GaAl3As2PSb (Cm, monoclinic) | PBEsol | calculated VBM–CBM gap: 0.5 eV
Ge4SSeTe2 (R3m, rhombohedral) | HSE12s | electron effective mass: 0.24 mₑ
calcite-type ZnCO3, under biaxial strain of -3% in the (11-20) plane | r2SCAN | volume per atom: 9 Å³ per atom; vs experiment: unstrained ZnCO3 (R-3c): volume 9.39 Å³/atom (diffraction)
Sn3As2SeS5 (P1), +1% biaxial strain in the (010) plane | PBEsol | d_max from As to its first coordination shell: 2.459 Å | out-of-plane strain normal to (010): -1.389 %
KZnSb (P63/mmc, hexagonal) | HSE06 | unit cell dimension a: 4.548 Å | volumetric mass density: 3.936 g cm⁻³ | mean NN distance: 2.997 Å; vs experiment: a = 4.54, c = 10.5 Å
Cu2SiS3 (Cmc21, orthorhombic), under biaxial strain of -2% in the (001) plane | r2SCAN | lowest zone-centre optic mode frequency (negative when imaginary): 72.43 cm-1
MgCu3B (Pm-3m, cubic), fixed MgNi3B cell | r2SCAN | DOS within ~0.2 eV of EF: 0.289 states/eV per atom | ħω_p (directional average): 5.300 eV | direction-averaged ρλ: 12.89 10⁻¹⁶ Ω m²
CuAu-ordered CuInS2 (P-4m2), -1% biaxial strain in the (001) plane | r2SCAN | ΔE vs. the undeformed cell: 1.070 meV/atom | average in-plane stress (σxx + σyy)/2 (tensile > 0): -0.817 GPa
Na2PdPtP2S8 (Fmmm, orthorhombic) | PBEsol (remark: doubtful) | static relative permittivity: 8
BaCa2Y (P4/mmm) | HSE03 | calculated VBM–CBM gap: 0.0 eV
Zn6In2N (Fm-3m) | r2SCAN | λe-ph: 0.852 | electronic MFP λe (T = 300 K): 5.593 nm
Ti2Pd3 (C2/m) | r2SCAN (remark: without LO-TO splitting) | maximum zone-center phonon frequency (no LO-TO splitting): 263 cm-1
C15 ScNi2 | WC | DOS within ~0.2 eV of EF: 0.739 states/eV per atom
Cu3TaS3Te (R3m, rhombohedral), under +2.25% shear between [0001] and [1-100] | GW (G₀W₀@HSE06) | calculated VBM–CBM gap: 2.8 eV
Rb2PdH6 (Fm-3m) | r²SCAN+D3(BJ)-ATM | volume per atom: 17 Å³ per atom
HfV2B6 (P6/mmm) | PBEsol | room-temperature resistivity: 10 μΩ-cm
HfPt3 (Pm-3m, cubic), fixed TiPt3 cell | r2SCAN | DOS within ~0.2 eV of EF: 0.056 states/eV per atom | ħω_p (directional average): 2.365 eV | direction-averaged ρλ: 80.35 10⁻¹⁶ Ω m²
Hf2Ga (I4/mmm, tetragonal), fixed Ti2Ga cell | PBEsol | in-plane ρλ product: 7.727 10⁻¹⁶ Ω m² | (ρλ)_c: 16.69 10⁻¹⁶ Ω m²
Pd3Sn2S2 (R-3m, rhombohedral) | SG4 | DOS within ~0.2 eV of EF: 0.468 states/eV per atom
Mn3Te4 (R-3m, rhombohedral) | r²SCAN+rVV10 | ΔEf: -0.5 eV/atom
Ba2Cu3Ga (Pmm2) | HSE06 | ΔEf: -0.1 eV/atom
orthorhombic MgSiN2, under biaxial strain of +1.6% in the (001) plane | r2SCAN | ΔE vs. the undeformed cell: 6.886 meV/atom | average in-plane stress (σxx + σyy)/2 (tensile > 0): 6.332 GPa
HfIr2Cu (P4/mmm, tetragonal) | r2SCAN | volume per atom: 15 Å³ per atom
Na3TeO3F3 (R3) | r²SCAN+D4 | lowest zone-centre optic mode frequency (negative when imaginary): 134.3 cm-1 | average ε∞: 2.368 | long-wavelength refractive index n∞ averaged over polarisation directions: 1.539 | optical birefringence (extraordinary minus ordinary): -0.019